In the lab, LaMnSi2 (Cmcm) shows an ordered moment of 2.07 μB (for Mn, 2 K, neutron powder diffraction). Within LAK, LaMnSi2 in #63 is found to have an electronic density of states near the Fermi level (within about 0.4 eV) of 0.454 states/eV per atom, a spin polarization ratio near the Fermi energy of 3.72 % and a largest local magnetic moment (spin contribution) of 2.438 Bohr magnetons.
Within LDA, the (0001) surface of Sc2O3 in P-3m1 (16.6 Å film) is found to have a conduction band minimum below the vacuum level of 3.73 eV.
A neutral zirconium-site vacancy in ordered Hf0.5Zr0.5O2 in #115 (24-atom cell, from the pure elements) was studied in PBE, where its defect formation enthalpy ΔHf equals 15.93 eV.
Within PBEsol, the (001) face of Ru (ruthenium metal) in #225 (9.5 Å film) is found to have an electronic density of states near the Fermi level (within about 0.2 eV) of 1.514 states/eV per atom.
Within PET-OMat-S (machine-learned potential), antimony on the tin site in TiSnS2Te2 in #156 (1 in 4) (remark: doubtful: it includes the strain energy of another functional's geometry) is found to have an energy of substitution of 0.40 eV.
K2PdCl6 (potassium hexachloropalladate) in #225 was studied in PBE, where its calculated band gap equals 1.14 eV.
Sn (tin) in #206 was studied in optB86b-vdW, where its electronic density of states near the Fermi level (within about 0.2 eV) equals 0.292 states/eV per atom.
Within B3LYP, tungsten on the vanadium site in HfVO4 in #31 (1 in 4) (remark: doubtful: the k-mesh, or the interpolation on it, may be too coarse) is found to have a calculated largest gap near EF of 0.885 eV and a calculated energy separation between the highest filled and lowest empty states of 0.000 eV.
B2 ruthenium aluminide(110) (10.5 Å film) was studied in revPBE (remark: doubtful: it includes the strain energy of another functional's geometry), where its surface energy σ equals 2.08 J m-2.
TiCrSb2(10-10) in #164 (14.0 Å film) was studied in PBEsol, where its surface energy σ equals 1.26 J m-2.
Within PBEsol, Zn6As2PBr3 in P1 is found to have a me* of 0.43 m_e.
PdNiIn3(11-20) in #156 (6.7 Å film) was studied in revPBE (remark: doubtful: it includes the strain energy of another functional's geometry), where its surface energy σ equals 0.78 J m-2.